Calculated properties

When the Mg_Bi defect (site 1 of 2) in Ge₂Bi₂Te₅ [R3m] (x_Mg = 12.5%) is calculated with r²SCAN+rVV10, the lattice constant a is 4.241 Å, the lattice constant c is 53.88 Å, the mean distance from the doped site to its 6 nearest neighbours is 2.985 Å and the change in volume per atom is -1.825 %. When the V_Ba⁰ defect (site 1 of 2) in Ba₆RhPd [C2/m] (32-site supercell, all Δμ = 0 relative to the elemental phases) is calculated with r²SCAN+SOC (remark: doubtful: it includes the strain energy of another functional's geometry), the defect formation energy is 1.8 eV. We ran AM05 on Cd substituting for Bi (3-fold site) in pilsenite (Bi4Te3) [R-3m] (1 in 16) and found that its calculated gap between filled and empty levels is 0.000 eV. When the Cu_Mg⁰ defect (next to 12 Cu, 1 In and 3 Mg) in Mg₃Cu₈In [Cm] (36 atoms per supercell) is calculated with DFT-HSE06, the density of states within about 0.4 eV of the Fermi level is 0.317 states/eV per atom. When the B_Ga defect in β-GaSe [P6₃/mmc] (1-in-16 replacement) is calculated with DFT (LDA), the calculated widest gap near the Fermi level is 0.725 eV and the calculated gap between filled and empty levels is 0.725 eV. In the lab, undoped GaSe (P63/mmc) shows a band gap of 2.0 eV. We ran r²SCAN+SOC on MgY₃Ir₂RhZn₂ [Amm2] (remark: doubtful: it includes the strain energy of another functional's geometry) and found that its energy of formation is -0.7 eV per atom. We ran optB88-vdW on the (0 1 0) face of Nb₃W₃Mo₂ [Immm] (slab thickness = 9.0 Å) (remark: doubtful: it includes the strain energy of another functional's geometry) and found that its surface energy is 3.0 J/m². When the (010) surface of In2AlSb3 [Cm] (11.5 Å film) is calculated with HSE12s+SOC, the work function is 4.4 eV. When the (010) surface of Ta3NbV [C2/m] (9.1 Å film) is calculated with DFT-PBEsol, the density of states within about 0.2 eV of the Fermi level is 1.424 states/eV per atom. We ran SOGGA11 on RhAl₃ [Cmcm] and found that its volume is 16 Å³ per atom. We ran DFT-r2SCAN on NiCu2Zn3 [P-3m1] and found that its density of states within about 0.4 eV of the Fermi level is 0.336 states/eV per atom. We ran DFT-PBEsol on the (112̄0) face of CsReF₆ [R3̄] (slab thickness = 8.0 Å) and found that its ionization potential is 5.5 eV.